DFT results

formula; symmetry; system; functional; remark; highest phonon wavenumber at q = 0 (without LO–TO splitting) [cm-1]; measured
Co1 Fe1 Rh1 Si1; F-43m; +2% uniaxial strain along [001]; PBEsol; without LO-TO splitting; 295; -
Ca2 Rh3; Immm; -; PBEsol; without LO-TO splitting; 263; -
C1 O2; P42/mnm; -; rVV10; without LO-TO splitting; 2274; C1 O2 (alpha-C1 O2 (cubic), Pa-3): highest zone-centre phonon 2344 cm⁻¹ (film, 65 K, infrared transmission spectroscopy)
Mg1 Na2 Se4 Si1; I-42m; -; r²SCAN; without LO-TO splitting; 420; -
Ag2 Au3; C2/m; +2.4% biaxial strain in the (001) plane; SevenNet-l3i5 (machine-learned potential); without LO-TO splitting; 135; -
S5 Se1 Sn3; P3m1; -; HSE06+D3(BJ); without LO-TO splitting; 371; -
MoS3; Imma; +1% biaxial strain in the (001) plane; r²SCAN; without LO-TO splitting; 454; -
Mg1 S1 Se1 Zn1; R3m; +1.5% biaxial strain in the (10-10) plane; r²SCAN; without LO-TO splitting; 378; -
AlNbO4; F-43m; -; PBEsol; without LO-TO splitting; 1024; -
Al4 Pt1; R-3m; on the lattice of NiAl4; HISS; without LO-TO splitting; 435; -
Al2 Sb2 Sr1; R-3m; -; PET-OMat-S (machine-learned potential); without LO-TO splitting; 388; -
PdAgZnIn; F-43m; -; HSE12; without LO-TO splitting; 154; -
Al1 As1 Ga2 N2; P3m1; -; PET-MAD-S 1.6 (machine-learned potential); without LO-TO splitting; 724; -
Cd1 Mg1 S1 Se1; Pmc21; -; r²SCAN; without LO-TO splitting; 343; -
C2 N1 Nb1 Ti2; P3m1; -; PBEsol; without LO-TO splitting; 658; -
chalcopyrite CuGaSe2; I-42d; +0.8% uniaxial strain along [100]; PBEsol; without LO-TO splitting; 243; unstrained CuGaSe2 (chalcopyrite, I-42d): highest zone-centre phonon 273 cm⁻¹ (single crystal, E mode, Raman)
HfTi2Zn3; P4/mmm; -; PET-OMat-S (machine-learned potential); without LO-TO splitting; 240; -
Hf1 Si1; Fm-3m; -; PBEsol; without LO-TO splitting; 351; -
Be2 Se4 Te1 Zn3; R3m; -3% biaxial strain in the (11-20) plane; r²SCAN; without LO-TO splitting; 567; -
ordered AlAs0.2Sb0.8; R3m; +2% uniaxial strain along [1-100]; HSE06; without LO-TO splitting; 361; -
Li1 Ni5; P4/mmm; -; r²SCAN; without LO-TO splitting; 387; -
Mn2B2Si; Cmmm; -1.6% biaxial strain in the (001) plane; PET-OMat-S (machine-learned potential); "doubtful: it relaxed to a cell whose proportions differ from the given one's by over 8%; without LO-TO splitting"; 889; -
Ge5 S1 Se3 Te1; R3m; -0.5% biaxial strain in the (0001) plane; PBEsol; "doubtful: it relaxed to a cell whose proportions differ from the given one's by over 8%; without LO-TO splitting"; 237; -
Nb1 Rh7; Fm-3m; -; HSE06; without LO-TO splitting; 255; -